DFT results

r²SCAN predicts that SnCd<sub>3</sub>SF<sub>6</sub> (space group R3m) has a cell volume per atom of 15 A^3/atom.

r²SCAN+U predicts that Mo<sub>3</sub>La<sub>2</sub>O<sub>12</sub> (space group C2/c) has a cell volume per atom of 15 A^3/atom. Experiment gives it a volume of 15.21 Å³/atom (diffraction).

r²SCAN gives Hf<sub>2</sub>GeN<sub>4</sub> (space group Fd-3m) a cell volume per atom of 12 A^3/atom.

r²SCAN gives Rb2AgTaO4 (space group P4/mmm) a cell volume per atom of 17 A^3/atom.

r²SCAN gives Ba2LaIn4B4N4 (space group P3m1) a cell volume per atom of 21 A^3/atom.

r²SCAN+rVV10 predicts that CdPd2Te6 (space group Pbca) has a cell volume per atom of 26 A^3/atom.

r²SCAN+rVV10 gives GeS2 (space group I-4) a cell volume per atom of 33 A^3/atom. Measurements on GeS2 (I-42d) find a volume of 22.88 Å³/atom (diffraction).

r²SCAN predicts that Ni<sub>2</sub>FeTe (space group Cmcm) has a cell volume per atom of 15 A^3/atom.

r²SCAN+rVV10 predicts that Ca<sub>4</sub>CN<sub>4</sub> (space group Pnma) has a cell volume per atom of 15 A^3/atom.

r²SCAN predicts that In<sub>3</sub>Hf<sub>2</sub>B<sub>2</sub> (space group P-6m2) has a cell volume per atom of 18 A^3/atom.

r²SCAN predicts that AlCoFe<sub>14</sub> (space group Cmmm) has a cell volume per atom of 12 A^3/atom.

HSE predicts that MgPt2Al2 (space group P-3m1) has a cell volume per atom of 17 A^3/atom.